Computed values

[PBEsol] lanthanum chromium germanide (LaCrGe3) (P63/mmc): electronic density of states near the Fermi level (within about 0.2 eV) = 0.349 states/eV per atom, spin polarization around the Fermi energy = -57.49 %, maximum atom-resolved spin moment = 1.403 μB [measured: ordered moment 1.4 μB (hexagonal perovskite, for Cr, 5 K, neutron powder diffraction)]
[PET-OMat-S (machine-learned potential)] rhombohedral elemental bismuth (R-3m), (0001) in-plane biaxial strain of -1.5%, no out-of-plane cell relaxation (remark: without LO-TO splitting): highest Γ-point phonon frequency = 107 cm⁻¹ [measured: unstrained Bi (A7, R-3m): highest zone-centre phonon 2.9 THz (A1g mode, pump-probe coherent phonon)]
[r²SCAN] chromium niobium nitride (CrNbN2) (P4/mmm): electronic density of states near the Fermi level (within about 0.2 eV) = 0.433 states/eV per atom, average Fermi velocity = 6.145 10⁵ m/s, spin polarization around the Fermi energy = 11.68 %, maximum atom-resolved spin moment = 2.851 μB
[r²SCAN] barium lead tin oxide (BaPbSn2O6) (P4/mmm), in the unit cell of BaPbTi2O6 (remark: doubtful): hole effective mass (harmonic mean over directions) = 0.924 m_e
[PBE] GeSi4 (R3m), +1.5% uniaxial strain along [11-20]: electron effective mass = 0.27 m_e
[PET-OMat-S (machine-learned potential)] Ta2TiVO8 (Imm2) (remark: without LO-TO splitting): highest Γ-point phonon frequency = 790 cm⁻¹
[GFN1-xTB (tight binding)] ordered NbS1.5Se0.5 (P3m1), -2% (0001) biaxial strain: V/N = 16.0 Å³ per atom
[PBE] ZnSnSb2 (P-4m2): theoretical density = 5.432 g cm⁻³, average nearest-neighbor distance = 2.722 Å, a-axis lattice constant = 4.542 Å, cell parameter along the c axis = 6.336 Å, mean Sb-site bond distance (CN = 4) = 2.773 Å [measured: ZnSnSb2 (sphalerite, F-43m): density 5.67 g/cm³]
[EAM (force field)] CoCuAl (F-43m), +0.5% biaxial strain in the (111) plane: V/N = 15.3 Å³ per atom
[PBE+U] B4C8EuSm (P4/mmm): a-axis lattice constant = 4.426 Å, cell parameter along the c axis = 7.267 Å
[PBE+D3(BJ)] ordered Mg0.5Hg0.5I2 (P-4m2), -1.5% (001) biaxial strain: a-axis lattice constant = 4.289 Å, cell parameter along the c axis = 12.85 Å, theoretical density = 5.145 g cm⁻³, average nearest-neighbor distance = 2.783 Å, shortest bond length from I to its first coordination sphere = 2.738 Å, distance from I to its farthest first-shell neighbor = 2.828 Å
[PBE] barium aluminum hafnium oxide (Ba3Al2HfO8) (Cm): calculated direct gap Eg,dir = 3.141 eV
[PBE+D3(BJ)] As2Ga2InSb (P3m1): incompressibility = 53 GPa
[r²SCAN] titanium niobium nitride (TiNb2N3) (P4/mmm): electronic density of states near the Fermi level (within about 0.4 eV) = 0.481 states/eV per atom
[PBE] zinc-blende GaAs (F-43m), +1.6% uniaxial strain along [110], other dimensions held: average nearest-neighbor distance = 2.495 Å, shortest bond length from As to its first coordination sphere = 2.495 Å, distance from As to its farthest first-shell neighbor = 2.509 Å
[PBE] ordered Ga0.5In0.5P0.5Sb0.5 (Pmm2), +2% (001) biaxial strain: distance from Ga to its farthest first-shell neighbor = 2.676 Å, lattice strain Δd/d0 of the (001) planes = -1.858 %